Compound, Symmetry, System, Functional, Volume [Å³ per atom], observed
magnesium zinc carbide MgZnC, P4/nmm, (1+1) SL, TM, 12, -
α-PbO2-type tin dioxide, Pbcn, -, DFT-r2SCAN, 12, SnO2 (P42/mnm): volume = 11.92 Å³/atom (diffraction)
chromium monocarbide (CrC), P63/mmc, -, PET-OMat-S (machine-learned potential), 8, -
intermetallic MoPd2, I4/mmm, -, EAM (force field), 16, -
Sr2CaMgCd2Sb2As2, Cm, -, DFT-r2SCAN, 28, -
NiC, Cmcm, -, PET-OMat-S (machine-learned potential), 8, -
ordered BaAg2ZnSi0.5Ge0.5, Pmn21, (2+2) SL, r2SCAN+SOC, 23, -
InGaAsSb, P2221, -, DFT (LDA), 27, -
intermetallic Sc3TiPt2, P4/mmm, -, DFT-HSE06, 19, -
ordered Cs0.5Rb0.5CdSb, P4mm, -, r2SCAN+rVV10, 35, -
SnCdTe2, P63mc, -, r2SCAN+rVV10, 37, -
SmLiTeSe, R-3m, (2+2) SL, DFT-PBEsol, 26, -